DFT results

formula, space group, case, method, result, experiment
ordered Cd0.25Zn0.75O, P3m1, -, HSE06@PBE, calculated lowest direct bandgap 1.667 eV, "Cd0.25Zn0.75O (alloy, P63mc): band gap = 2.46 eV (film, near-band-edge luminescence)"
ordered Ga0.75Al0.25N, Pm, "(001)-plane biaxial strain: +2%, cell clamped out of plane", PET-OMat-S (machine-learned potential), E_strained − E_unstrained 11.75 meV per atom; ⟨σ∥⟩ (tension positive) 7.900 GPa, -